At the rev-vdW-DF2 level, Cr2AlC in C2/m shows a mean density of states in a window of roughly ±0.4 eV centred on E_F of 0.884 states/eV per atom, a spin polarization near the Fermi level of -14.46 % and a max. atomic spin moment m_s of 0.651 μB.
According to DFT-r2SCAN, orthorhombic SrCuO2 (+3.6% shear strain between [010] and [001]) has a mean density of states in a window of roughly ±0.2 eV centred on E_F of 0.167 states/eV per atom, an E_strain of 4.525 meV per atom and a τ of 2.822 GPa.
According to r2SCAN+rVV10, Hg2MnZnS2Se2 in P1 (remark: doubtful: it includes the strain energy of another functional's geometry) has a heat of formation of -0.60 eV atom⁻¹.
According to DFT-HSE06, Br1 Cl2 K1 in R-3m, no. 166 has a volume of 41.1 A^3/atom.
According to PBEsol+DMFT, C3 Nb1 Ta5 in P3m1, no. 156 has a computed band gap of 0.00 eV.
At the DFT-PBEsol level, As2 In5 N2 P1 in R3m, no. 160 shows an elastic stiffness c33 of 146.3 GPa, an elastic stiffness c44 of 25.17 GPa, a Poisson's ratio from the Hill-averaged bulk and shear moduli of 0.331, an empirical Vickers hardness estimate of 4.221 GPa, a longitudinal wave velocity of the polycrystalline aggregate of 4.334 km s⁻¹ and a transverse wave speed c_T in a polycrystalline solid of 2.178 km s⁻¹.
According to DFT-PBEsol, rutile GeO2 (-1% uniaxial strain along [110]) has an ε_s of 13.6. In experiments on unstrained GeO2 (P42/mnm), the static permittivity is 14.5 (single crystal, in the basal plane, infrared reflectance).
According to DFT-PBEsol, Mo2 Ru1 in Fd-3m, no. 227 has a volume of 15.2 A^3/atom.
According to DFT-HSE06, Ba1 In2 in Imma, no. 74 (+1.5% biaxial strain in the (001) plane) has a computed band gap of 0.00 eV.
At the MACE-MPA-0 (machine-learned potential) level, As1 C2 Hf4 Sb1 in P-6m2, no. 187 (remark: without LO-TO splitting) shows a highest optical phonon frequency at Γ of 401 cm-1.
According to WC, SrPt5 in P6/mmm (+2.4% biaxial strain in the (10-10) plane) has a mean density of states in a window of roughly ±0.2 eV centred on E_F of 0.645 states/eV per atom, an E_strain of 20.28 meV per atom and an average in-plane stress (σ_xx + σ_yy)/2 (tensile > 0) of 7.123 GPa.
According to r2SCAN+D3(BJ), Ba3GeO5 in P-43m (remark: doubtful: it includes the strain energy of another functional's geometry) has a heat of formation of -2.71 eV atom⁻¹.
At the PBEsol+D3(BJ) level, Li1 Mg1 Na1 Se2 in P3m1, no. 156 shows a volume of 20.9 A^3/atom.
According to HISS, Ga3 Ge3 S2 Sb3 Se1 in P31m, no. 157 has a computed minimum direct band gap of 1.087 eV.
At the optB88-vdW level, Ag1 Sc4 Zr1 in P4/mmm, no. 123 (on the lattice of MgSc4Zr) shows a mean density of states in a window of roughly ±0.2 eV centred on E_F of 1.630 states/eV per atom.
At the DFT-HSE06 level, Ga4AlP2Sb3 in Cm shows a volume of 25.2 A^3/atom.